Calculated properties

With HSE06, we obtain for Cs2Zn3S4 (C222) a calculated band gap of 3.67 eV.
With HSE06, we obtain for Cs2CuHSe2 (C2/m) a calculated least direct gap of 2.61 eV.
Calculations on the (111) surface of AcRu2B2 (Fddd) with PBE yield a surface energy of 1.34 J/m2.
Calculations on Zr2SiP3 (P-4m2) with LDA yield a net magnetic moment of 0.00 μB/atom.
With r2SCAN, with faces that a learned potential relaxed and DFT didn't, we obtain for Rb2NiF4 (I4/mmm) a formation energy of a 5 nm particle, from slabs that a learned potential relaxed and DFT didn't of -2.662 eV per atom.
With vdW-DF-cx, we obtain for RhTeCl (P-3m1) a volume of 22.7 Å³/atom.
With r2SCAN+rVV10, we obtain for the (111) face of Th4B (Pm-3m) a surface energy of 1.27 J/m2.
Calculations on RhPtGa3 (P3m1) with r2SCAN yield a density of 10.64 g/cm³, an energy above competing phases of 46 meV/atom, a cohesive energy of 4.55 eV/atom and a states at Fermi level of 0.32 per eV per atom.
Calculations on CrB-type ZrAl (Cmcm) with r2SCAN yield a density of 5.00 g/cm³, an energy above competing phases of 22 meV/atom, a cohesive energy of 5.16 eV/atom and a states at Fermi level of 0.58 per eV per atom. When it is measured, the density is 5.022 g/cm³ (X-ray density).
With r2SCAN+rVV10, we obtain for ScIrBi (I4mm) a formation energy of -0.60 eV/atom.
Calculations on SnSi4O(AsO4)6 (R-3c) with r2SCAN yield a density of 3.55 g/cm³, an energy above competing phases of 33 meV/atom and a cohesive energy of 4.91 eV/atom.
Calculations on GdPt7Pb2 (I4/mmm) with r2SCAN yield a volume of 18.6 Å³/atom.
With r2SCAN, we obtain for Ag3RhCl6 (R3) a formation energy of -0.71 eV/atom.
Calculations on fourfold vacancy beside Sn in ZrO2 at Δμ(O) = −2 eV with VASP (PBEsol, Makov-Payne) yield a depth of the first electron of 1.50 eV, a relaxation energy of the first electron of 1.39 eV and a correlation energy U of -0.616 eV.
With Slack's formula on r2SCAN's elastic constants, we obtain for rutile MgF2 (P42/mnm) a lattice thermal conductivity at 300 K by Slack's formula of 12.6 W/(m K). Experimentally, it has a thermal conductivity of 14.7 W/(m K) (ceramic, 300 K, hot pressed).
Calculations on Pt3Si (C2/m) with r2SCAN yield a volume of 14.9 Å³/atom.
With r2SCAN, we obtain for NpO3 (C2/c) a calculated least direct gap of 1.51 eV.
With PySCF (B3LYP, small basis), we obtain for HF + O=C(O)C(F)(F)C(F)(F)F (120 °C, 15000 Pa) (remark: the pressure is the additive's, beside 1,000 Pa of HF) a helper's saddle energy on nitride of -0.46 eV, a helper's share of the nitride's rate of 1, a log10 of the nitride's etch rate in nm/min of 0.01 and a log10 of the selectivity for nitride of 6.75.
Calculations on Cs3NbF8 (I-42m) with r2SCAN yield a depth of the self-trapped hole's level of 3.93 eV and a hole self-trapping energy of 1.62 eV.
Calculations on MgTlBi (Pnma) with r2SCAN yield a formation energy of -0.21 eV/atom.
With r2SCAN+rVV10, we obtain for AlZrTe (I4/mmm) a density of 6.19 g/cm³, an energy above competing phases of 157 meV/atom, a cohesive energy of 4.76 eV/atom and a states at Fermi level of 0.39 per eV per atom.
With HSE (33% exact exchange), we obtain for a cubic GaN crystal with 10^15.2 magnesium atoms per cubic centimeter, grown at 800 °C and anion share 1 in a hydrogen ambient of 10^−1 bar and subsequently heat-treated at 800 °C (remark: hydrogen from H2 or its compound with the anion, whichever gives it the lower chemical potential) an acceptor level of 0.351 eV.
With r2SCAN, we obtain for LiSr4B3N6 (Im-3m) a net magnetic moment of 0.00 μB/atom.
Calculations on strained Ge(100) (ε = −2%) with (CH3)(GeH3)PH adsorbed at a Si–Ge surface dimer with CCSD(T) embedded in MP2 yield a binding energy of the intact molecule of 1.53 eV, a barrier to moving the hydrogen of 0.787 eV, a binding energy of the split molecule of 2.53 eV and an energy released on splitting of 1.00 eV.
Calculations on YScNi (Pnma) with r2SCAN yield a density of 5.06 g/cm³, an energy above competing phases of 14 meV/atom, a cohesive energy of 4.56 eV/atom and a states at Fermi level of 0.99 per eV per atom.
Calculations on the (010) surface of Ba5NiCuAg3 (Cmc21) (no spin) with r2SCAN yield a surface energy of 0.27 J/m2.
With LDA, we obtain for hafnon (HfSiO4) a volume of 10.5 Å³/atom. When HfSiO4 (I41/amd) is measured, the volume is 10.73 Å³/atom (diffraction).
Calculations on Cu5Sn2S7 (C2) with r2SCAN yield a density of 4.74 g/cm³, an energy above competing phases of 2 meV/atom, a cohesive energy of 3.77 eV/atom and a states at Fermi level of 0.37 per eV per atom.
Calculations on the (110) face of K3Ir4Ge4 (I-43m) with r2SCAN+rVV10 yield a surface energy of 0.96 J/m2.
Calculations on Ru: the Ru(0001) surface with 1 C and 3 O added, structure 33672b with r2SCAN yield an energy from the start of -0.65 eV.
Calculations on half-Heusler YNiSb with r2SCAN+rVV10 yield a net magnetic moment of 0.00 μB/atom.
Calculations on orthorhombic LiTiO(PO4) with DD-r2SCANH yield an excess of the least direct gap over the band gap by DD-r2SCANH of 0.04 eV.